Computed values

| crystal | space group | case | theory | average volume per atom [Å^3/atom] | lab value |
|---|---|---|---|---|---|
| Hf3MoC4 | Pmmm | - | DFT (PBEsol) | 12 | - |
| AgSbS | C2/m | at 3 GPa | vdW-DF2 | 26 | - |
| SrZnO2 | Pnma | - | PET-MAD-S 1.6+D3(BJ) (machine-learned potential) | 14 | volume 13.90 Å³/atom (diffraction) |
| orthorhombic Zn<sub>2</sub>AuLaGe | Fmm2 | - | hybrid DFT (HSE06) | 20 | - |
| epsilon-tetramanganese nitride | - | 6 GPa | mBEEF | 12 | Mn4N (Pm-3m) at ambient pressure: volume 11.57 Å³/atom (diffraction) |
| tetragonal vanadium diantimonide (VSb<sub>2</sub>) | I4/mcm | -3% (110) biaxial strain | SG4 | 19 | unstrained VSb2 (I4/mcm): volume 20.18 Å³/atom (293 K, diffraction) |
| rhombohedral LaH<sub>2</sub>Br | R-3m | - | r2SCAN+rVV10 | 19 | - |
| tetragonal CrTi<sub>2</sub>Mg | P4/mmm | - | HISS | 17 | - |
| tetragonal PbNi<sub>2</sub>Pt | I-4m2 | - | rMS-RPBEl | 15 | - |
| orthorhombic InTl<sub>3</sub>Fr<sub>2</sub>Cl<sub>6</sub> | Amm2 | - | DFT (r2SCAN) | 38 | - |
| orthorhombic Mn<sub>4</sub>CaSrGe<sub>4</sub> | Cmmm | - | HSEsol | 20 | - |
| trigonal Be<sub>2</sub>LiKAs<sub>2</sub> | P-3m1 | - | DFT (r2SCAN) | 19 | - |
| trigonal TiScN | P3m1 | - | hybrid DFT (HSE06) | 14 | - |
| orthorhombic ZnNiPtHf | Imm2 | - | r2SCAN+rVV10 | 15 | - |
| Be4CdTe5 | I-4m2 | +1.6% uniaxial strain along [001] | DFT (PBEsol) | 24 | - |
| orthorhombic Cd<sub>2</sub>HgTe<sub>3</sub> | Pmn2<sub>1</sub> | - | DFT (PBEsol) | 34 | - |